Calculated properties

Compound & Symmetry & experiment & Method & Remark & ΔE$_f$ [eV/atom] \\
\hline
Au$_3$Ta & Pmmn & - & PBEsol & - & -0.07 \\
RbYIn2I6 & R3 & - & r2SCAN-L & doubtful: it includes the strain energy of another functional's geometry & -1.30 \\
TaNi6As & P4/mmm & - & PBEsol & - & -0.28 \\
CuBiBaTe$_3$ & Cmcm & - & MACE-MPA-0 (machine-learned potential) & - & -0.71 \\
InLi$_2$RbF$_6$ & R$\bar{3}$ & - & SevenNet-0 (machine-learned potential) & - & -2.75 \\
Hg$_2$Au$_2$Ba$_3$Sb$_4$ & P$\bar{3}$m1 & - & PET-OMAD-S (machine-learned potential) & - & -0.69 \\
AlIn$_5$As$_3$Sb$_3$ & Amm2 & - & r2SCAN & - & -0.05 \\
rutile WO$_2$ & P4$_2$/mnm & WO2 (P21/c): formation enthalpy -589.6 kJ/mol (298 K, Kubaschewski thermochemical tables) & TM & doubtful: it includes the strain energy of another functional's geometry & -1.83 \\
C$_{36}$H$_{30}$Te$_6$ & P$\bar{1}$ & - & LDA & doubtful: it includes the strain energy of another functional's geometry & 0.13 \\
Mg4SeSTe2 & No. 1 & - & PBEsol & - & -1.04 \\
Ti5In4Al & P4/mmm & - & r2SCAN & - & -0.30 \\
Al$_5$Cu$_6$Ta & Cmmm & - & MACE-MPA-0 (machine-learned potential) & - & -0.13 \\
ReWMoTaSe$_8$ & Pmm2 & - & LDA & - & -0.60 \\
Pt$_2$Sn$_2$TiSe$_{10}$ & P3m1 & - & vdW-DF2 & - & -0.44 \\
Pd3Si4 & C2/m & - & PBEsol & - & -0.41 \\
L12 Cu$_3$Ag & - & - & r2SCAN & - & 0.10 \\
ZnAg$_2$Au$_3$ & Cmmm & - & optPBE-vdW & doubtful: it includes the strain energy of another functional's geometry & -0.10 \\
CaGe$_2$ & P4$_2$/mnm & - & PBEsol & - & 0.11 \\
GaB$_4$NP$_4$ & R3m & - & MACE-MPA-0 (machine-learned potential) & - & -0.12 \\
CoPt5 & P4/mmm & - & PBEsol & - & -0.04 \\
CsVCl6 & R-3m & - & rev-vdW-DF2 & doubtful: it includes the strain energy of another functional's geometry & -1.48 \\
Sn$_3$CuAgAu$_7$ & Imm2 & - & HSE06 & doubtful: it includes the strain energy of another functional's geometry & -0.03 \\
Al$_2$AgLiSe$_4$ & I$\bar{4}$ & - & PBEsol & - & -0.82 \\
Zn$_2$Rh$_4$HfSi & P4/mmm & - & r2SCAN+SOC & doubtful: it includes the strain energy of another functional's geometry & -0.83 \\
ScHf$_2$N & P6$_3$/mmc & - & rMS-RPBEl & doubtful: it includes the strain energy of another functional's geometry & -0.79 \\
Ge2SnC2 & C2/m & - & SOGGA & doubtful: it includes the strain energy of another functional's geometry & 0.59 \\
MoAgCl6 & R-3 & - & r2SCAN & - & -0.94 \\
ZnRu$_3$Hf$_8$ & P4/mmm & - & r2SCAN & - & -0.43 \\
Bi$_2$AgSb & Pmmm & - & PBEsol & - & 0.15 \\
GaIn$_2$Mg$_3$Sr$_3$ & P$\bar{6}$2m & - & PET-OMAD-S (machine-learned potential) & - & -0.32 \\
ZrTaPt8 & Cmmm & - & RPA@r2SCAN & - & -0.38 \\
AlTlRh$_4$Sc$_2$ & P4/mmm & - & vdW-DF3-opt1 & - & -0.86 \\